Ba2CaB2O6 in C2/m, #12, biaxial ε∥ = -3%, (001) plane by PBEsol => V/N 13.3 Å^3/atom [expt.: unstrained Ba2CaB2O6 (C2/m): volume = 13.76 Å³/atom (diffraction)]
TaSi3C4 in Pm, #6, at 3 GPa by PBE => density of states N(E) averaged over approximately EF ± 0.2 eV 0.303 states/eV per atom
Hf2Ni2Sn in P4/mbm, #127, -0.5% uniaxial strain parallel to [001] by PBE => theoretical band gap Eg 0.00 eV
Ti8Al4CN3 in P-3m1, #164, biaxial ε∥ = -0.75%, (10-10) plane by PET-OMat-S (machine-learned potential) => strain-induced change in total energy 1.521 meV atom⁻¹, average in-plane stress (tensile positive) -2.477 GPa
corundum-type gallium(III) oxide, biaxial ε∥ = +0.5%, (0001) plane by PET-OMAD-S (machine-learned potential) => strain-induced change in total energy 0.652 meV atom⁻¹, average in-plane stress (tensile positive) 2.151 GPa
ZrHf2TiSe8 in C222 by MACE-MPA-0 (machine-learned potential) => formation enthalpy -1.11 eV atom⁻¹
ordered Ge2.5Si0.5N4 in Pm, #6, biaxial ε∥ = -2.4%, (001) plane by PBEsol => lattice parameter a 7.782 Å, b-axis lattice constant 2.981 Å, unit cell dimension c 8.056 Å, mass density 5.103 g cm⁻³, average nearest-neighbor distance ⟨dNN⟩ 1.791 Å, smallest first-neighbour distance of nitrogen 1.736 Å
scheelite calcium tungstate by PBE (remark: without LO-TO splitting) => highest phonon wavenumber at q = 0 (without LO–TO splitting) 889 cm^-1 [expt.: highest zone-centre phonon = 912 cm⁻¹ (scheelite, quoted from earlier observation)]